Calculated properties

## tetragonal Ca2MgN4Np in I4/mmm, tetragonal
r²SCAN results
mean atomic volume: 14 A^3/atom

## rhombohedral NpO4Pu in R-3m, rhombohedral
r2SCAN+U results
mean atomic volume: 13 A^3/atom

## tetragonal AgBa2Ge3Mg4 in P-4m2, tetragonal
r²SCAN results
mean atomic volume: 25 A^3/atom

## hexagonal CaNi6Si4 in P-6m2, hexagonal
r²SCAN results
mean atomic volume: 12 A^3/atom

## La3Pd2Au4 in C2/m
r²SCAN results
mean atomic volume: 24 A^3/atom

## orthorhombic CoFeP2 in Pmc21, orthorhombic
r²SCAN results
mean atomic volume: 11 A^3/atom

## monoclinic Co2Ir in C2/m, monoclinic
r²SCAN results
mean atomic volume: 12 A^3/atom

## orthorhombic AgGaIn in Pmmm, orthorhombic
r²SCAN results
mean atomic volume: 21 A^3/atom

## tetragonal CaCu2Ga2 in I4/mmm, tetragonal
r²SCAN results
mean atomic volume: 17 A^3/atom

## V2O2(AsO4) in P212121
r2SCAN+U results
mean atomic volume: 11 A^3/atom

## tetragonal NiO4Sb in I41md, tetragonal
r2SCAN+U results
mean atomic volume: 11 A^3/atom

## hexagonal AlC2InNb4 in P-6m2, hexagonal
r²SCAN results
mean atomic volume: 15 A^3/atom

## monoclinic Ca4SrZn2 in P21/m, monoclinic
r²SCAN results
mean atomic volume: 35 A^3/atom

## rhombohedral CeGaMn2O6 in R3, rhombohedral
r2SCAN+U results
mean atomic volume: 11 A^3/atom

## monoclinic Ca3La2N4 in C2/m, monoclinic
r²SCAN results
mean atomic volume: 19 A^3/atom

## triclinic Br2S2Y in P-1, triclinic
r2SCAN+rVV10 results
mean atomic volume: 31 A^3/atom

## hexagonal N2STi3 in P63/mmc, hexagonal
r²SCAN results
mean atomic volume: 11 A^3/atom

## orthorhombic AuCaEuN in Cmcm, orthorhombic
r²SCAN results
mean atomic volume: 20 A^3/atom

## monoclinic Ni2Rh6V in C2/m, monoclinic
r²SCAN results
mean atomic volume: 13 A^3/atom

## Ca2HfTiN4 in P2/m
r²SCAN results
mean atomic volume: 12 A^3/atom

## orthorhombic AgAs2Y in Pnma, orthorhombic
r²SCAN results
mean atomic volume: 21 A^3/atom

## orthorhombic cadmium pyroniobate in Ima2, orthorhombic
r²SCAN results
mean atomic volume: 13 A^3/atom
observed: Cd2Nb2O7 (Fd-3m): volume = 12.67 Å³/atom (diffraction)

## monoclinic Au2Ba8Si in Cm, monoclinic
r²SCAN results
mean atomic volume: 47 A^3/atom

## SrRu(BO3)2 in R-3
r²SCAN results
mean atomic volume: 11 A^3/atom

## NH4RbBr2 in I41/amd
r²SCAN results
mean atomic volume: 20 A^3/atom

## monoclinic Al2O7V2 in C2/c, monoclinic
r2SCAN+U results
mean atomic volume: 11 A^3/atom

## monoclinic Rb2Mn(SeO4)2·6H2O in P21/c, monoclinic
r2SCAN+U results
mean atomic volume: 12 A^3/atom

## monoclinic HfK2Sc2Te6 in C2/m, monoclinic
r2SCAN+rVV10 results
mean atomic volume: 34 A^3/atom

## triclinic CeCl8Li2Sn in P-1, triclinic
r2SCAN+rVV10 results
mean atomic volume: 27 A^3/atom

## monoclinic Cl3FrH2 in C2/c, monoclinic
r2SCAN+rVV10 results
mean atomic volume: 24 A^3/atom

## tetragonal F2HgI2Rb2 in I4/mmm, tetragonal
r2SCAN+rVV10 results
mean atomic volume: 29 A^3/atom

## monoclinic GeNaNpO5 in C2/c, monoclinic
r2SCAN+U results
mean atomic volume: 15 A^3/atom